Calculated properties

BiP3Se2Te4 [Imm2] by r2SCAN -> length of lattice vector a 4.080 Å, unit cell dimension b 5.938 Å, c-axis lattice parameter 21.27 Å, crystal density 6.252 g/cm^3, average nearest-neighbor distance ⟨dNN⟩ 2.786 Å
barium yttrium tantalate [P4/mmm] by PBEsol -> length of lattice vector a 5.959 Å, c-axis lattice parameter 4.212 Å, crystal density 7.109 g/cm^3, average nearest-neighbor distance ⟨dNN⟩ 2.210 Å, distance from yttrium to the closest atom in its first coordination shell 2.106 Å, longest Y bond length in the first coordination shell 2.250 Å
NaSb [P21/c], -1.5% uniaxial strain along [100] by PBE -> length of lattice vector a 6.695 Å, unit cell dimension b 6.432 Å, c-axis lattice parameter 12.52 Å, crystal density 3.974 g/cm^3, average nearest-neighbor distance ⟨dNN⟩ 3.071 Å, distance from antimony to the closest atom in its first coordination shell 2.894 Å [measured: NaSb (P21/c): a = 6.8, b = 6.34, c = 12.48 Å (experimental cell quoted from Crystal Structures 1, on the paper's own axes); unstrained NaSb (monoclinic, P21/c): density 4.03 g/cm³ (calculated density)]
PtCoSi [F-43m] by PBEsol -> length of lattice vector a 5.450 Å, crystal density 11.58 g/cm^3, average nearest-neighbor distance ⟨dNN⟩ 2.360 Å